At the r2SCAN+rVV10 level, Mg2SSe (space group P-4m2) shows an atomic volume of 24.1 A^3/atom.
At the r2SCAN meta-GGA level, Na2GeTeO6 (space group R3) shows an atomic volume of 12.0 A^3/atom. Measurements on Na2GeTeO6 (P-31c) find a volume of 11.96 Å³/atom (diffraction).
At the r2SCAN meta-GGA level, Al2GaP3 (space group P3m1) shows an atomic volume of 20.5 A^3/atom.
According to r2SCAN meta-GGA, MgO3Sn (space group R32) has an atomic volume of 11.2 A^3/atom.
According to HSE06 hybrid DFT, In2MgO4 (space group Imma) has an atomic volume of 12.5 A^3/atom.
According to r2SCAN+rVV10, Hg2MgTe3 (space group Cc) has an atomic volume of 34.3 A^3/atom.
At the r2SCAN meta-GGA level, Ag6Al3Mg (space group P2_1/m) shows an atomic volume of 16.7 A^3/atom.
According to HSE06 hybrid DFT, Bi2O2S (space group Pnnm) has an atomic volume of 17.9 A^3/atom.